With hybrid DFT (HSE06), we obtain for NiTa2Se6 (C2/m) (remark: doubtful: it includes the strain energy of another functional's geometry) a formation energy of -0.80 eV/atom.
Calculations on C3Ti3Zr (Cmcm) (in the Ti3VC3 lattice) with DFT (PBEsol) yield a density of states within about 0.4 eV of the Fermi level of 0.400 states/eV per atom, a shear modulus (Hill average) of 161.5 GPa, a Young's modulus (Hill average) of 409.6 GPa, a Poisson's ratio (Hill average) of 0.268, a longitudinal speed of sound in a polycrystal of 9.290 km/s and a transverse speed of sound in a polycrystal of 5.227 km/s.
With hybrid DFT (HSE06), we obtain for Hg2MgS3 (Cm) (Imm2 ordering) a volume of 24.8 Å³/atom.
Calculations on Co2NiPtRu4 (Amm2) with DFT (PBEsol) (remark: without LO-TO splitting) yield a highest zone-center phonon frequency of 265 cm-1.
With DFT (PBEsol), we obtain for A15 AuNb3 (under uniaxial strain of -0.75% in the [001] direction) a volume of 17.2 Å³/atom. When unstrained AuNb3 (Pm-3n) is measured, the volume is 17.66 Å³/atom (diffraction).
Calculations on CuIr3Pt (R3m) (at 2.5 gigapascals) with DFT (PBEsol) yield a density of states within about 0.2 eV of the Fermi level of 1.124 states/eV per atom.
Calculations on CaH6MgSr (P3m1) with DFT (LDA) yield a calculated smallest direct gap of 2.795 eV.
With DFT (r2SCAN), we obtain for N2NiOSr3 (P4/mmm) a lattice constant a of 3.780 Å, a lattice constant c of 8.805 Å, a density of 4.826 g/cm³, a mean distance to the nearest neighbour of 2.215 Å, a shortest distance from N to its first shell of neighbours of 1.748 Å and a longest distance from N to its first shell of neighbours of 1.748 Å.